DFT results

[HSE12s] NaSr2AsO (P4/mmm): calculated band gap = 1.16 eV
[DD-r2SCANH] In2Hf2O7 (C2/m): calculated band gap = 5.53 eV
[HSE12s] hexagonal Pd2Ge: calculated band gap = 0.00 eV
[v2-sregTM] cubic ordered VW0.5Mo0.5 (Fm-3m): calculated band gap = 0.00 eV
[HSE12] Mg2Sc2Ag3 (R-3m): calculated band gap = 0.00 eV
[PBEsol] orthorhombic Nb2Pd3 (Immm), -3% uniaxial strain along [010]: calculated band gap = 0.00 eV
[PBEsol] tetragonal BaYSe2F (P4/mmm), -3% biaxial strain in the (001) plane: calculated band gap = 1.32 eV
[TASK] LiScAuAl (F-43m): calculated band gap = 0.77 eV
[DD-RSH-CAM] SnSiO4 (P1): calculated band gap = 8.05 eV
[r2SCAN+rVV10] Cd3PbTe4 (Pmm2): calculated band gap = 1.20 eV
[DD-r2SCANH+SOC] triclinic ordered BaGaTa0.5Nb0.5O5 (P-1), -1.2% biaxial strain in the (001) plane: calculated band gap = 5.68 eV
[PBE0-1/3] cubic Ba2RhNbO6 (Fm-3m): calculated band gap = 4.59 eV
[PBEsol] Na2S2O5 (P21/m): calculated band gap = 3.22 eV
[HSE06] orthorhombic Ta4CN3 (Cmm2): calculated band gap = 0.00 eV
[PBEsol+DMFT] cubic Mn3Al (Fm-3m) (remark: not the ground state): calculated band gap = 0.00 eV
[LDA] rhombohedral Na3WO3F3 (R3): calculated band gap = 4.53 eV
[r2SCAN] A15 V3Ni: calculated band gap = 0.00 eV; vs experiment: band gap 0 eV (A15, a metal, no gap)
[r2SCAN] orthorhombic Hg3S2Se (Pmn2_1), on the lattice of Cd3S2Se: calculated band gap = 0.00 eV
[PBEsol] rhombohedral ordered In0.6Al0.4As0.2Sb0.8 (R3m), at 4.5 GPa: calculated band gap = 0.00 eV
[HSE06] orthorhombic Zr2CoIr3In2 (C222), +3% biaxial strain in the (010) plane: calculated band gap = 0.00 eV
[HSE06+D3(BJ)] 3R-MoSe2 (R3m), -1.2% biaxial strain in the (0001) plane: calculated band gap = 1.44 eV; vs experiment: MoSe2 (R3m): optical gap 1.54 eV (nanostructure, 1 layer, photoluminescence)
[DD-r2SCANH] zincblende AlP, +2% uniaxial strain along [110], other dimensions held: calculated band gap = 2.42 eV; vs experiment: unstrained AlP (sphalerite, F-43m): band gap 2.5 eV (298 K)
[HISS] triclinic ordered CaAl2Se1.5S2.5 (P1): calculated band gap = 4.97 eV
[HSE06] orthorhombic ordered Si0.5Ge0.25Sn0.25 (Fmm2), at 2 GPa: calculated band gap = 0.42 eV
[LDA] rhombohedral ordered Sn0.1Ge0.3Si0.6 (R3m), +1.2% biaxial strain in the (0001) plane: calculated band gap = 0.00 eV
[r2SCANh+SOC] CuHg2AlSe4 (I-42m): calculated band gap = 0.78 eV
[PBEsol] tetragonal MnCd3Se4 (P-42m): calculated band gap = 0.59 eV
[r2SCAN+rVV10] TaPt2 (Cmcm), +4.5% shear strain between [001] and [100]: calculated band gap = 0.00 eV
[HSE06] tetragonal Rh2CoSb (I4/mmm): calculated band gap = 0.00 eV
[HISS+SOC] BaSrH3I (C2/m), on the lattice of BaSrH3Br: calculated band gap = 3.38 eV
[r2SCAN+SOC] rhombohedral SnSi3CGe3 (R3m): calculated band gap = 0.00 eV
[optB88-vdW] tetragonal TiIrRhIn (I-4m2), +1% biaxial strain in the (001) plane: calculated band gap = 0.00 eV